Simulation summary

In₂GaSb₃ [P3m1] by DFT-PBEsol -> V/N 32.6 A^3/atom
MnB2 [P6/mmm], +2.25% biaxial strain in the (0001) plane by AM05 -> computed band gap E_g 0.00 eV [experiment: unstrained MnB2 (P6/mmm): band gap = 0 eV (a metal, no gap)]
14H-SiC by DFT-PBEsol -> formation enthalpy -0.27 eV/atom [experiment: SiC (β, cubic, F-43m): formation enthalpy = -65.3 kJ/mol (298 K)]
PtZrS₄, two-dimensional structure, lattice fixed to that of HfZrS₄ by DFT-PBEsol -> computed band gap E_g 1.27 eV
YCoGa₉ [P6₃/mmc] by DFT-PBE -> formation enthalpy -0.21 eV/atom
VS2, sheet, +2.4% biaxial strain in its plane by DFT-PBEsol (remark: doubtful) -> net magnetization 0.08 μ_B/atom
α-Li₃Sb by WC -> Voigt–Reuss–Hill shear modulus 25.84 GPa, Hill-averaged Young's modulus 60.05 GPa, C11 77.96 GPa, C12 15.72 GPa, C13 1.29 GPa
VWO₅ [I4mm] by DFT-PBEsol -> formation enthalpy -2.13 eV/atom
TiNb6N7 [R-3m] by DFT-PBEsol -> cell parameter a 3.064 angstrom, lattice constant c 53.34 angstrom, mass density 8.078 g/cm³, mean nearest-neighbor separation 2.171 angstrom
Mn₂Ir₄HgGe [R3̄m], +1.5% (0001) biaxial strain by DFT-PBEsol -> near-Fermi-level density of states (DOS, window half-width ≈ 0.2 eV) 0.617 states/eV per atom, spin polarization near E_F 86.39 %, largest atomic spin magnetic moment 3.470 Bohr magnetons
BaVSb₂ [I4/mmm] by PET-OMat-S (machine-learned potential) -> formation enthalpy -0.43 eV/atom
TiSiO₄ [Cmmm] by rigid-ion Morse (force field) -> softest optical mode frequency at q = 0 (negative if unstable) 38.62 cm^-1
CaHgOS [P6₃mc], -0.8% (0001) biaxial strain by DFT-r2SCAN -> computed min. direct gap 1.138 eV
KLaCo₂O₆ [P4/mmm] by MACE-MPA-0 (machine-learned potential) -> bulk modulus K 134 GPa
In₂PAs [P4̄m2], +3% (001) biaxial strain by PET-OMAD-S (machine-learned potential) (remark: without LO-TO splitting) -> highest optical phonon frequency at Γ 288 cm^-1
MnZn₃ [Pm3̄m] by MACE-MPA-0 (machine-learned potential) (remark: not the ground state) -> softest optical mode frequency at q = 0 (negative if unstable) 126.4 cm^-1
CuZr2 [C2/m] by DFT-PBE -> near-Fermi-level density of states (DOS, window half-width ≈ 0.2 eV) 1.000 states/eV per atom
Sn3Si2 [Cm], -1% biaxial strain in the (001) plane by DFT-r2SCAN -> V/N 28.1 A^3/atom
Al₂SeS [R3m], +2.4% (0001) biaxial strain by PBE+D3(BJ) -> cell parameter a 3.724 angstrom, lattice constant c 47.30 angstrom, mass density 2.894 g/cm³, mean nearest-neighbor separation 2.407 angstrom, minimum first-shell coordination distance d_min of Al 2.363 angstrom, distance from Al to its farthest first-shell neighbor 2.566 angstrom
HfSeTe, two-dimensional structure, in-plane ε_xx = ε_yy = +0.75% by DFT-r2SCAN -> electron affinity (EA) 4.68 eV
C54 TiSi₂, ε_[010] = -2.4%, uniaxial by PET-MAD-S 1.6 (machine-learned potential) -> E(ε) − E(0) 7.017 meV/atom, stress along the uniaxial loading direction (positive for tension) -6.984 GPa
InBAl₂P₄ [Pm] by GFN1-xTB (tight binding) (remark: without LO-TO splitting) -> highest optical phonon frequency at Γ 566 cm^-1
NiO [P4₂/mmc], lattice fixed to that of PdO by DFT-PBEsol -> near-Fermi-level density of states (DOS, window half-width ≈ 0.2 eV) 0.716 states/eV per atom, average electron speed at the Fermi level 1.848 10⁵ m/s, spin polarization near E_F -13.66 %, largest atomic spin magnetic moment 0.243 Bohr magnetons [experiment: unstrained NiO (rock salt, Fm-3m): ordered moment = 2 μB (for Ni)]
SrTiO₃ [Imma], -1.6% (001) biaxial strain by DFT-PBE -> average electron effective mass 0.63 m0 [experiment: SrTiO3 (Pm-3m): electron mass = 1.8 mₑ (roughly, a density-of-states mass, at light doping, below 9 K, from the electronic specific heat, on Nb-doped single crystals)]